Simulation summary

We ran r2SCAN, at 300 K with vibrations on HfGeH [C2/m] and found that its mean atomic volume at room temperature (r²SCAN, lattice vibrations included) is 13.89 Å^3/atom.

We ran r2SCAN, at 300 K with vibrations on Zr6Co16Ge7 [Fm-3m] and found that its mean atomic volume at room temperature (r²SCAN, lattice vibrations included) is 13.51 Å^3/atom.

When Cu2MgSiSe4 [I-42m] is calculated with r2SCAN, at 300 K with vibrations, the mean atomic volume at room temperature (r²SCAN, lattice vibrations included) is 22.14 Å^3/atom. In the lab, Cu2MgSiSe4 (Pmn21) shows a volume of 21.98 Å³/atom (293 K, diffraction).

When Zn2CoTa2O8 [C2/c] is calculated with r2SCAN, at 300 K with vibrations, the mean atomic volume at room temperature (r²SCAN, lattice vibrations included) is 12.30 Å^3/atom.

We ran r2SCAN, at 300 K with vibrations on wurtzite-derived MgGeN2 and found that its mean atomic volume at room temperature (r²SCAN, lattice vibrations included) is 11.85 Å^3/atom.

When SrLu2O4 [Pnma] is calculated with r2SCAN, at 300 K with vibrations, the mean atomic volume at room temperature (r²SCAN, lattice vibrations included) is 14.07 Å^3/atom.

We ran r2SCAN+rVV10, at 300 K with vibrations on Mg2CdSeS2 [Cmc21] and found that its mean atomic volume at room temperature (r²SCAN, lattice vibrations included) is 24.54 Å^3/atom.

When BaSi6N8 [Imm2] is calculated with r2SCAN, at 300 K with vibrations, the mean atomic volume at room temperature (r²SCAN, lattice vibrations included) is 12.08 Å^3/atom.

We ran r2SCAN, at 300 K with vibrations on Ba3Al10TiO20 [C2/m] and found that its mean atomic volume at room temperature (r²SCAN, lattice vibrations included) is 12.52 Å^3/atom.

We ran r2SCAN, at 300 K with vibrations on NaV2O4 [Pmmn] and found that its mean atomic volume at room temperature (r²SCAN, lattice vibrations included) is 12.00 Å^3/atom. As measured, NaV2O4 (C2/c) has a volume of 11.58 Å³/atom (293 K, diffraction).

When ZrFe4Al [F-43m] is calculated with r2SCAN, at 300 K with vibrations, the mean atomic volume at room temperature (r²SCAN, lattice vibrations included) is 13.83 Å^3/atom.

When Ca2Pd3O8 [C2/m] is calculated with r2SCAN, at 300 K with vibrations, the mean atomic volume at room temperature (r²SCAN, lattice vibrations included) is 12.86 Å^3/atom.

When Zn2SiO4 phase III is calculated with r2SCAN+rVV10, at 300 K with vibrations, the mean atomic volume at room temperature (r²SCAN, lattice vibrations included) is 12.28 Å^3/atom. In the lab, Zn2SiO4 (R-3) shows a volume of 12.52 Å³/atom (diffraction).

When Co3Al2B2 [Cmmm] is calculated with r2SCAN, at 300 K with vibrations, the mean atomic volume at room temperature (r²SCAN, lattice vibrations included) is 9.78 Å^3/atom.

We ran r2SCAN, at 300 K with vibrations on A15 V3Co and found that its mean atomic volume at room temperature (r²SCAN, lattice vibrations included) is 12.38 Å^3/atom.

We ran r2SCAN, at 300 K with vibrations on KLi3TiO4 [P-1] and found that its mean atomic volume at room temperature (r²SCAN, lattice vibrations included) is 12.01 Å^3/atom.